Calculated properties

With OFR2, we obtain for ZnTl$_{2}$Cl$_{2}$ in No. 139 a directionally averaged hole effective mass (harmonic mean) of 1.956 m_0.
With DFT-LDA, we obtain for Na2BaO2 in P-3m1 a CBM effective mass of 0.35 m_0.
Calculations on Cs2KMoF6 in Fm-3m with r2SCAN+D3(BJ)-ATM yield a largest local spin magnetic moment μ$_{spin}$ of 1.968 Bohr magnetons.
Calculations on BaRhAu2 in R-3m (on the lattice of BaRhCu2) with HSE06 hybrid DFT yield an average DOS within approximately ±0.2 eV of the Fermi level of 0.485 states/eV per atom and a mean Fermi speed of 5.514 10⁵ m/s.
Calculations on InGa$_{5}$BAs$_{7}$ in No. 160 (+1.5% uniaxial strain along [0001]) with vdW-DF2 yield a calculated band gap of 0.0 eV.
With DFT (PBEsol), we obtain for Li$_{2}$Ba$_{2}$ZrS$_{5}$ in No. 12 (+1% biaxial strain in the (001) plane) (remark: without LO-TO splitting) a highest-frequency Γ mode without LO–TO splitting of 450 cm⁻¹.
Calculations on ThOHBr in No. 166 with SevenNet-0+D3(BJ) (machine-learned potential) yield a volume per atom of 18 Å^3/atom.
Calculations on RbNaAuSb in No. 40 with r2SCAN meta-GGA (remark: without LO-TO splitting) yield a highest-frequency Γ mode without LO–TO splitting of 181 cm⁻¹.
Calculations on V$_{2}$NiPt$_{2}$Pd in No. 25 with HSE12 yield a volume per atom of 13 Å^3/atom.
Calculations on Mg$_{6}$IrRh$_{2}$ in No. 164 with DFT (PBEsol) yield a calculated band gap of 0.0 eV.
Calculations on Ir$_{4}$Tl$_{4}$AlB in No. 12 with DFT (PBEsol) yield a calculated band gap of 0.0 eV.
With r2SCAN meta-GGA, we obtain for SnGe5S2Te4 in Cm (+2% uniaxial strain along [100]) a lowest optical phonon frequency at Γ (imaginary shown as negative) of 26.63 cm⁻¹.
Calculations on zinc-blende beryllium selenide with r2SCAN meta-GGA yield a volume per atom of 17 Å^3/atom.
Calculations on BaZnIn$_{2}$Ge in No. 44 with DFT (PBEsol) yield a calculated band gap of 0.0 eV.
Calculations on InAl$_{3}$P$_{3}$Bi in No. 156 with DFT (PBEsol) yield an average DOS within approximately ±0.2 eV of the Fermi level of 0.115 states/eV per atom, a shear modulus (VRH average) of 28.15 GPa, a VRH Young's modulus of 73.89 GPa, an elastic constant C$_{11}$ of 102.8 GPa, an elastic constant C$_{12}$ of 52.62 GPa and an elastic constant C$_{13}$ of 37.57 GPa.
With DFT (PBEsol), we obtain for AuRhIn$_{2}$ in No. 123 (remark: without LO-TO splitting) a highest-frequency Γ mode without LO–TO splitting of 170 cm⁻¹.
Calculations on NaGaO2 in I-42d (-2% biaxial strain in the (100) plane) with r2SCAN meta-GGA yield an energy difference ΔE with respect to the unstrained lattice of 4.547 meV/atom and a mean biaxial stress (tension positive) of -2.911 GPa.
Calculations on Cd$_{2}$SeS in No. 65 with HSE06 hybrid DFT yield a calculated band gap of 1.9 eV.
With r2SCAN+D4, we obtain for MgCd$_{4}$Se$_{5}$ in No. 119 (remark: doubtful: it includes the strain energy of another functional's geometry) a ΔH$_{f}$ of -0.9 eV/atom.
Calculations on BaMgAl in No. 139 (+2% uniaxial strain along [110]) with r2SCAN meta-GGA yield a lowest optical phonon frequency at Γ (imaginary shown as negative) of 67.20 cm⁻¹.
Calculations on nickel(II) orthosilicate spinel (-0.8% biaxial strain in the (110) plane) with Hartree-Fock yield a lowest optical phonon frequency at Γ (imaginary shown as negative) of 163.6 cm⁻¹.
Calculations on CrCu$_{3}$TeSe$_{3}$ in No. 160 with r2SCAN meta-GGA yield an average DOS within approximately ±0.4 eV of the Fermi level of 0.413 states/eV per atom, a near-E$_{F}$ spin polarization of 48.26 %, a highest phonon frequency at q = 0 for the cell used in the calculation of 317.7 cm⁻¹, a largest local spin magnetic moment μ$_{spin}$ of 1.992 Bohr magnetons and an alloy formation enthalpy from the P$\bar{4}$3m parent compounds CrCu$_{3}$Se$_{4}$ and CrCu$_{3}$Te$_{4}$ of 0.902 meV/atom.
With r2SCAN meta-GGA, we obtain for ZrRu2Sn in Fm-3m a lattice parameter along the a axis of 6.434 angstrom, a mass per unit volume of 10.28 g/cc, an avg. NN distance r$_{NN}$ of 2.786 angstrom, a shortest Zr–X distance (X in the first shell) of 2.786 angstrom and a longest Zr–X distance (X = first-shell neighbor) of 2.786 angstrom.
With GW (G₀W₀@r2SCAN), we obtain for BaSiN2 in I-42d (+0.8% biaxial strain in the (110) plane) a calculated minimum direct band gap of 3.654 eV. Measurements on unstrained BaSiN2 (Cmce) find an optical gap of 4.1 eV (roughly, at an unstated temperature).